{"formula": "2H-BaNiO₃", "case": "+3% (0001) biaxial strain", "measured": "unstrained BaNiO3 (P63/mmc): volume 13.20 Å³/atom (diffraction)", "xc": "rev-vdW-DF2", "V/N [Å3/atom]": 14.2}
{"formula": "CaCrMnP₂", "sg": "I4̄m2, no. 119", "case": "-3% (100) biaxial strain", "xc": "PBEsol", "V/N [Å3/atom]": 14.1}
{"formula": "TlSiS₃", "sg": "P3̄1m, no. 162", "case": "+0.5% (0001) biaxial strain", "xc": "r2SCAN+D4", "V/N [Å3/atom]": 23.0}
{"formula": "SrAuP", "sg": "P-6m2", "xc": "PBEsol", "V/N [Å3/atom]": 22.6}